{"compound": "α-V2O5", "space_group": "Pmmn", "system": "+1% biaxial strain in the (100) plane", "method": "PBE0", "calculated direct band gap [eV]": 4.461, "lab value": "unstrained V2O5 (Pmmn): smallest direct gap = 2.3 eV (powder, diffuse reflectance)"}
{"compound": "LaYO3", "space_group": "P3m1", "method": "HSEsol", "calculated direct band gap [eV]": 5.933}
{"compound": "GaB3N2P2", "space_group": "P3m1", "method": "HSE06@PBE", "calculated direct band gap [eV]": 1.478}
{"compound": "paraelectric lithium niobate", "space_group": "No. 167", "system": "-1.5% biaxial strain in the (0001) plane", "method": "DFT (LDA)", "calculated direct band gap [eV]": 2.733, "lab value": "unstrained LiNbO3 (R3c): smallest direct gap = 4.3 eV (single crystal, 298 K, direct transition)"}
{"compound": "zinc metastannate (ZnSnO3)", "space_group": "No. 12", "system": "+4.5% uniaxial strain along [001]", "method": "DFT-PBEsol", "calculated direct band gap [eV]": 0.690, "lab value": "unstrained ZnSnO3 (R-3): optical gap = 3.7 eV (at an unstated temperature, by optical absorption)"}
{"compound": "GeSi2N4", "space_group": "No. 74", "system": "+3.38% shear strain between [010] and [001]", "method": "GFN1-xTB (tight binding)", "calculated direct band gap [eV]": 1.249}
{"compound": "AlB5Sb6", "space_group": "P-62m", "method": "DFT (LDA)", "remark": "doubtful: the gap is so narrow that the bands may be crossed or inverted", "calculated direct band gap [eV]": 0.279}
{"compound": "B1 lithium chloride", "system": "-2% uniaxial strain along [111]", "method": "hybrid DFT (HSE06)", "calculated direct band gap [eV]": 7.605, "lab value": "unstrained LiCl (Fm-3m): optical gap = 8.6 eV (lowest absorption peak)"}
{"compound": "Pb2ZrTiO6", "space_group": "Amm2", "method": "GLLB-SC", "calculated direct band gap [eV]": 3.982}
{"compound": "WMoSe4", "space_group": "No. 187", "method": "hybrid DFT (HSE06)", "calculated direct band gap [eV]": 1.815, "lab value": "WMoSe4 (alloy, P63/mmc): smallest direct gap = 1.6 eV (80 K, reflectance)"}
{"compound": "ilmenite-type manganese metastannate", "method": "hybrid DFT (HSE06)", "calculated direct band gap [eV]": 2.191, "highest spin moment of any atom [μ_B]": 4.211}
{"compound": "Sc2In2AlN5", "space_group": "R3m", "system": "+1.6% biaxial strain in the (0001) plane, other dimensions held", "method": "DFT-PBEsol", "calculated direct band gap [eV]": 1.578}